First-principles data

## GeSSe in #5, ordered variant in I212121
RPBE results
computed bandgap energy: 1.77 eV

## FePtP in #189
AM05 results
computed bandgap energy: 0.00 eV

## 4H-SrMnO<sub>3</sub>
PBEsol results
remark: not the ground state
computed bandgap energy: 0.25 eV
expt.: SrMnO3 (4H hexagonal perovskite, P63/mmc): band gap = 2.5 eV (film, UV-Vis transmission)

## InGaB2N4 in P3m1
PBE results
computed bandgap energy: 0.93 eV

## Zn<sub>6</sub>S<sub>2</sub>Se<sub>3</sub>Te in #8
HSE06@PBE results
computed bandgap energy: 2.04 eV

## MgCdZn2S4 in P3m1, +3% uniaxial strain along [0001]
GLLB-SC results
computed bandgap energy: 3.00 eV

## KNbF<sub>6</sub> in #132
HSE06@PBE results
computed bandgap energy: 8.22 eV

## In2BSbAs2 in Imm2, -2.25% biaxial strain in the (001) plane, other dimensions held
HSE06@PBE results
remark: doubtful: the k-points may have missed a band edge, or a crossing of bands
computed bandgap energy: 0.89 eV

## BiPTa<sub>2</sub>O<sub>4</sub>Se<sub>4</sub> in #8
PW91 results
computed bandgap energy: 1.50 eV

## GaAlO<sub>3</sub> in #146
HSE06@PBE results
computed bandgap energy: 5.78 eV
expt.: GaAlO3 (alloy, R-3c): band gap = 6.45 eV (film, XPS energy-loss onset)

## Li3N in P6/mmm, +1% biaxial strain in the (0001) plane
revPBE results
computed bandgap energy: 1.09 eV
expt.: unstrained Li3N (P6/mmm): band gap = 2.2 eV (300 K)

## ordered Mg<sub>0.2</sub>Zn<sub>0.8</sub>S in #160, P = 16 GPa
mBJ results
computed bandgap energy: 4.00 eV

## VO2 in Fm-3m
LDA results
computed bandgap energy: 0.00 eV
expt.: VO2 (monoclinic): band gap = 0.7 eV (semiconducting phase below 68 C)

## TiSnS<sub>2</sub>Se<sub>2</sub>, 2D slab, in the unit cell of TiReS<sub>2</sub>Se<sub>2</sub>
PBEsol results
computed bandgap energy: 0.00 eV

## MoS2, sheet
revPBE results
computed bandgap energy: 1.57 eV

## 3R-CuScO<sub>2</sub>
PBEsol results
computed bandgap energy: 2.21 eV
expt.: optical gap = 3.88 eV (3-layer polytype, powder, UV-vis absorption spectra)